Calculated properties

SrTiV2O8 (P-3m1) (+1.2% biaxial strain in the (11-20) plane) was studied in DFT (PBEsol), where its energy relative to the unstrained cell equals 1.333 meV/atom and its mean in-plane stress, positive in tension equals 1.447 GPa.
LiBa₂AgP₂ (#187) was studied in r2SCAN meta-GGA, where its elastic Debye temperature equals 294.0 K.
Within TASK, Ga₂Al₂B₃N₇ (#44) is found to have a hole mass (harmonic mean over directions) of 0.839 m_e.
As measured, PdSe2 (orthorhombic, Pbca) has a band gap of 0.4 eV (polycrystal, thermal gap, p-type). PdSe₂ (#58) (in the NiSe₂ lattice) was studied in HSE06 hybrid DFT, where its calculated band gap equals 0.00 eV.
Within DFT (PBEsol), Pb₅SSe₃Te (#160) (remark: doubtful: the gap is so narrow that the bands may be inverted) is found to have a hole mass (harmonic mean over directions) of 0.102 m_e.
L12 LaSn3 (Pm-3m) was studied in AM05, where its lowest optical phonon at the zone centre (negative if imaginary) equals 58.56 cm⁻¹.
C7H4Cl2O (P21) (-3% biaxial strain in the (001) plane) was studied in r²SCAN+D4, where its mean electron mass equals 3.67 m_e.
Within MS0, La2ZnSb4 (P-4m2) is found to have a volume of 28.2 Å³/atom.
Within SevenNet-l3i5 (machine-learned potential), MgTiBr₆ (#148) is found to have a volume of 28.7 Å³/atom.
Within AM05, rock-salt NpP is found to have a volume of 20.7 Å³/atom.
Within HSE06+D3, 1T-HfS2 (P-3m1) (+2% uniaxial strain along [0001]) is found to have a calculated smallest direct gap of 2.867 eV, a hole mass (harmonic mean over directions) of 0.364 m_e, an energy relative to the unstrained cell of 0.338 meV/atom and a uniaxial stress, positive in tension of 0.400 GPa.
Within TPSSh, Bi₃SbS₂Te₄ (#160) is found to have a calculated band gap of 1.04 eV.
Within AM05, FeCoPtMn₅ (#25) (in the FeCoPtNi₅ lattice) (remark: doubtful) is found to have a net moment of 0.31 μB/atom.
CuInSnTeSe₃ (#1) (uniaxial [010] strain of +1.2%) was studied in r2SCAN meta-GGA, where its energy relative to the unstrained cell equals 0.317 meV/atom and its uniaxial stress, positive in tension equals 0.333 GPa.
Hf5TeS3 (Cm) was studied in r2SCAN meta-GGA, where its volume equals 20.5 Å³/atom.
Within HSE06 hybrid DFT, KPdAu₃C₆N₆ (#149) (remark: doubtful: a missing or small moment may come from starting with too little spin, or none) is found to have a calculated band gap of 0.00 eV.
Zr₈NiPtGa₂ (#89) was studied in MACE-MPA-0 (machine-learned potential), where its elastic constant C44 equals 45.42 GPa, its Poisson's ratio (Hill average) equals 0.348, its longitudinal speed of sound in a polycrystal equals 4.553 km/s, its transverse speed of sound in a polycrystal equals 2.199 km/s and its elastic Debye temperature equals 270.7 K.
Within r2SCAN meta-GGA, Sc₆SnGeS₄ (#12) is found to have a lattice constant a of 20.10 Å, a lattice constant b of 3.730 Å, a lattice constant c of 6.578 Å, a density of 4.192 g/cm³, a mean distance to the nearest neighbour of 2.643 Å and a β of the conventional cell of 108.8 °.
When ZnSe (F-43m) is measured, the band gap is 2.82 eV. cubic ZnSe (initially cubic ZB) was studied in WC, where its calculated band gap equals 1.17 eV.
Mn₂PdAuSb₂ (#115) was studied in DFT-LDA, where its density of states within about 0.2 eV of the Fermi level equals 0.358 states/eV per atom, its spin polarisation near the Fermi level equals -3.14 % and its largest spin moment on one atom equals 3.904 μB.
Within r2SCAN meta-GGA, YIn5AlN7 (R3m) is found to have a lattice constant a of 3.274 Å, a lattice constant c of 55.79 Å, a density of 7.582 g/cm³, a mean distance to the nearest neighbour of 2.295 Å, a shortest distance from N to its first shell of neighbours of 2.181 Å and a longest distance from N to its first shell of neighbours of 2.353 Å.
RbZnCoH6 (P312) was studied in DFT-LDA, where its elastic Debye temperature equals 343.1 K.
Ge₃SSe₅ (#157) (in the Pt₃SSe₅ lattice) was studied in r²SCAN+D3(BJ), where its mean distance to the nearest neighbour equals 2.517 Å and its mean distance from the Ge site to its 6 nearest neighbours equals 2.559 Å.
Within vdW-DF3-opt2, BaCa3O12 (C2) is found to have a calculated band gap of 2.39 eV.
Within evGW0@PBEsol, Mo₃S₄Se₂ (#8) (at 2 GPa) is found to have a calculated band gap of 1.12 eV.
Experimentally, CoFe2Si (Fm-3m) has a saturation moment per atom of 1.3 μB (polycrystal, 1.8 K, SQUID saturation magnetization). Within DFT-LDA, CoFe₂Si (#225) is found to have a net moment of 1.01 μB/atom.
Within DFT (PBEsol), MoW2C (Cmcm) is found to have a density of states within about 0.2 eV of the Fermi level of 0.555 states/eV per atom.
Within MACE-MPA-0 (machine-learned potential), SnCdSe₂ (#156) is found to have a volume of 33.6 Å³/atom.
Al₂Te₃ (#44) was studied in MS1, where its volume equals 33.4 Å³/atom.
Ag₇Cu (#225) was studied in DFT (PBEsol), where its density of states within about 0.2 eV of the Fermi level equals 0.286 states/eV per atom.
Within AM05, In₂Al₃As₃Sb₂ (#44) is found to have a calculated band gap of 0.45 eV.
ordered Sn₀.₅Si₀.₅C₃ (#38) (uniaxial [010] strain of -2%) was studied in rev-vdW-DF2 (remark: doubtful: the k-mesh, or the interpolation on it, may be too coarse), where its reflectance at 589 nm equals 20.28 %, its refractive index at 589 nm equals 2.276 and its extinction coefficient at 589 nm equals 0.829.